{"formula": "TaNi2As2", "sg": "P-3m1, trigonal", "case": "on the lattice of HfNi2As2", "xc": "vdW-DF3-opt2", "density of states within about 0.2 eV of the Fermi level [states/eV per atom]": 0.493}
{"formula": "Ge2Sn2S3Se", "sg": "Cm, monoclinic", "xc": "DFT-HSE06", "remark": "doubtful: it relaxed to a cell whose proportions differ from the given one's by over 8%", "calculated band gap [eV]": 0.51}
{"formula": "Cs2PdH6", "sg": "Fm-3m, cubic", "xc": "DFT-PBEsol", "energy of formation [eV/atom]": -0.29}
{"formula": "Fr2K3I2Br3", "sg": "C2/m, monoclinic", "xc": "DFT-r2SCAN", "remark": "without LO-TO splitting", "top optical phonon [cm-1]": 149}
{"formula": "Sr2Se3", "sg": "I41md", "case": "at 1 GPa", "xc": "mBJ", "calculated band gap [eV]": 1.03}
{"formula": "Lu2In3Ga3N8", "sg": "P3m1, trigonal", "xc": "DFT-r2SCAN", "mean electron mass [m_e]": 0.16}
{"formula": "TaPtRhZn", "sg": "I-4m2", "xc": "DFT-PBEsol", "lowest optical phonon at the zone centre (negative if imaginary) [cm⁻¹]": 132.0, "resistivity from phonons at 300 K (in the basal plane) [μΩ cm]": 42.81, "resistivity from phonons at 300 K (along c) [μΩ cm]": 14.65, "electron-phonon coupling constant λ": 0.200, "electrons' mean free path at 300 K [nm]": 14.00}
{"formula": "MgCdO2", "sg": "Pmmn, orthorhombic", "xc": "MS-B86bl", "remark": "doubtful: it includes the strain energy of another functional's geometry", "energy of formation [eV/atom]": -1.69}
{"formula": "SrAl2Te4", "sg": "P4/nbm, tetragonal", "case": "-2% biaxial strain in the (110) plane", "xc": "PET-OMAD-S (machine-learned potential)", "volume [Å³/atom]": 31.0}
{"formula": "IrPdAl4", "sg": "C2/m, monoclinic", "xc": "PBEsol+DMFT", "largest lasting moment of a d shell in the paramagnet [μB]": 0.018, "largest instantaneous moment of a d shell [μB]": 0.748, "mass enhancement of the quasiparticles": 1.005}
{"formula": "CsBaBi", "sg": "P4/nmm, tetragonal", "xc": "DFT-HSE06", "calculated band gap [eV]": 1.05}
{"formula": "tetragonal barium peroxide", "xc": "DFT-HSE06", "volume [Å³/atom]": 16.5, "experiment": "volume = 16.33 Å³/atom (diffraction)"}